Formula  Symmetry  Case  Method  Result  experiment
Mg3CdTe4  Pmn21  -  HSE06+D3  computed least direct gap 3.05 eV; computed band gap with spin-orbit coupling 2.76 eV; density 4.46 g/cm³; energy above competing phases 54 meV/atom  Mg3CdTe4 (alloy, F-43m): band gap = 2.8 eV (film)
Eu2Mo3O12  Pba2  -  r²SCAN+U  shear modulus 27 GPa; Young's modulus 67 GPa  -
copper niobium oxide Cu<sub>3</sub>Nb<sub>2</sub>O<sub>8</sub>  P-1, #2  -  r²SCAN  formation energy -1.88 eV/atom  -
Na2(BH4)Cl  P-3m1  -  r²SCAN+rVV10  formation energy -0.80 eV/atom  -
ScHfFe<sub>4</sub> intermetallic  P6<sub>3</sub>mc, #186  (10-13) slab  r²SCAN  surface energy 2.31 J/m2  -
FeVW6Se16  Amm2  -  r²SCAN  formation energy -0.56 eV/atom  -
TiFeGe  Pnma  -  r²SCAN  magnetic moment 0.68 μB/atom  -
Zr<sub>12</sub>CdTlC<sub>6</sub>Te<sub>4</sub>  P-6, #174  -  r²SCAN  density 7.55 g/cm³; cohesive energy 6.17 eV/atom; states at Fermi level 0.191 per eV per atom  -
Y<sub>2</sub>TaO<sub>4</sub>(PO<sub>4</sub>)  I-4m2, #119  Zr-for-Y substitution  the study of a defect in HSE06 (on r²SCAN's structures)  dopant donor level below the conduction-band bottom, by HSE06 0.79 eV; defect's acceptor level by HSE06, above the valence-band top 5.74 eV; defect's deepest level by HSE06, from the nearer band edge 0.79 eV  -
LiMgCdAlTe<sub>4</sub>  I-4, #82  -  HSE06+D3  volume 30.1 Å³/atom  -
W<sub>2</sub>Re<sub>3</sub>O<sub>2</sub>N<sub>8</sub>H<sub>5</sub>  Cm, #8  -  r²SCAN+rVV10  density 9.77 g/cm³; cohesive energy 5.47 eV/atom  -
ScAl2Ge2  P-3m1  -  r²SCAN  density 4.24 g/cm³; energy above competing phases 12 meV/atom; cohesive energy 4.17 eV/atom; states at Fermi level 0.35 per eV per atom  -
CsTa14Si14N35  P-6  -  r²SCAN  density 7.07 g/cm³; energy above competing phases 49 meV/atom; cohesive energy 6.64 eV/atom; states at Fermi level 0.19 per eV per atom  -
rubidium telluride RbTe<sub>3</sub>  Cmcm, #63  (1 0 0) slab  r²SCAN+rVV10  surface energy 0.24 J/m2  -
MgSc2HfTe6  Fdd2  -  r²SCAN+rVV10  density 5.94 g/cm³; energy above competing phases 57 meV/atom; cohesive energy 4.36 eV/atom  -
Mn2GaCr3S8  R-3m  -  HSE  computed band gap 1.80 eV  -
Hf<sub>2</sub>ZnGe<sub>3</sub>Se  P4/nmm, #129  -  r²SCAN  formation energy -0.65 eV/atom  -
MgPtZn intermetallic  Imma, #74  -  GGA-PBEsol  density 9.90 g/cm³; energy above competing phases -20 meV/atom; states at Fermi level 0.31 per eV per atom  -
Y5Pt3  P63/mcm  -  r²SCAN  density 8.94 g/cm³; energy above competing phases 41 meV/atom; cohesive energy 5.75 eV/atom; states at Fermi level 0.90 per eV per atom  -
Dy<sub>2</sub>O<sub>2</sub>I  P-3m1, #164  -  r²SCAN+rVV10  volume 19.6 Å³/atom  -
calcium hafnium nitride CaHf<sub>2</sub>N<sub>2</sub>  R-3m, #166  neutral N vacancy, in the nitrogen-rich limit  r²SCAN  formation energy 4.32 eV  -
Ba3ScPt2Zn2O3  P4/nmm  -  r²SCAN  formation energy -1.99 eV/atom  -
radium titanium oxide RaTiO<sub>3</sub>  Pm-3m, #221  (1 1 0) slab  r²SCAN+rVV10  surface energy 1.12 J/m2  -
indium tin sulfide In<sub>4</sub>SnS<sub>8</sub>  R3m, #160  -  r²SCAN+rVV10  shear modulus 23 GPa; Young's modulus 61 GPa  -
Th<sub>2</sub>As<sub>3</sub>S  P2<sub>1</sub>/m, #11  -  r²SCAN  formation energy -1.53 eV/atom  -
Sc<sub>10</sub>RuRhPd<sub>6</sub>CuHg  P4mm, #99  -  r²SCAN  volume 17.8 Å³/atom  -
HfSi<sub>5</sub>N<sub>8</sub>  C2/m, #12  -  DD-r²SCANH with spin-orbit coupling  computed band gap 4.30 eV  -
calcium platinum oxide Ca<sub>4</sub>PtO<sub>6</sub>  R-3c, #167  -  r²SCAN  shear modulus 56 GPa; Young's modulus 145 GPa  -
CaSiF6  P63/m  pH: 7  a Pourbaix diagram (r²SCAN, with tabulated energies of ions and oxides)  driving force to decompose in water at pH 7 and 1.23 V 0.37 eV per atom; share of its atoms other than O and H that dissolve or leave as gas at pH 7 and 1.23 V 100 %; volume of the solids with oxygen that it turns into at pH 7 and 1.23 V, over its own 0.0  -
iron cobalt aluminum silicide Fe<sub>3</sub>CoAlSi<sub>3</sub>  R3, #146  (10-14) slab  r²SCAN  surface energy 2.26 J/m2  -
KGd(CO3)2  C2/c  -  r²SCAN+U ΔSCF, scaled to measurement  energy of Ce³⁺'s lowest 4f-5d absorption 3.50 eV; energy of Ce³⁺'s 5d-4f emission 3.18 eV  -
Ba<sub>2</sub>RhHO<sub>2</sub>  Immm, #71  -  r²SCAN  formation energy -1.75 eV/atom  -